At the vdW-DF-C09 level, hexagonal WV2ReS8 (P-6m2) (remark: doubtful) shows a volume of 16.7 A^3/atom. According to DFT (PBE), ZrSnO4 (P21) has a volume of 28.2 A^3/atom. According to PET-OMat-S (machine-learned potential), trigonal W2NbCrN4 (P3m1) (-1% biaxial strain in the (0001) plane) has a volume of 9.9 A^3/atom. According to DFT (LDA), cubic GeTe has an E_f of -0.08 eV per atom. In the lab, GeTe (R3m) shows a formation enthalpy of -49.6 kJ/mol (at 298 K). At the MACE-MPA-0 (machine-learned potential) level, orthorhombic Sn2GeSi5 (Cmm2) shows a G_H of 30.25 GPa, an aggregate Young's modulus Y (VRH) of 79.23 GPa, a ν_VRH of 0.310, an empirically estimated Vickers hardness of 4.567 GPa, a speed of sound (longitudinal, polycrystalline) of 5.326 km s⁻¹ and a polycrystalline shear wave velocity of 2.797 km s⁻¹. According to rev-vdW-DF2, trigonal ScGe2SbTe5 (P3m1) has an a-axis lattice constant of 4.214 Å, a cell parameter along the c axis of 17.06 Å, a volumetric mass density of 6.011 g/cm^3 and an avg. NN distance r_NN of 2.931 Å. At the PW91 level, cubic TlI (Pm-3m) shows a calculated E_g of 1.33 eV. Experimentally, TlI (Cmcm) has a band gap of 2.79 eV. According to revPBE, trigonal BiNb2AsS4 (P-3m1) has a DOS near E_F (about ±0.2 eV) of 0.289 states/eV per atom. According to DFT (r2SCAN), tetragonal SiGe3 (P-4m2) has a volume of 22.1 A^3/atom. At the SevenNet-l3i5 (machine-learned potential) level, trigonal Au2BiScO4 (P-3m1) (-0.75% biaxial strain in the (0001) plane) shows a volume of 16.2 A^3/atom. At the PBE+D3(BJ) level, HfPt2S6 (C2/m) shows a volume of 19.3 A^3/atom. According to rev-vdW-DF2, rhombohedral Hf3Si3N8 (R3) (remark: doubtful: it includes the strain energy of another functional's geometry) has an E_f of -1.38 eV per atom.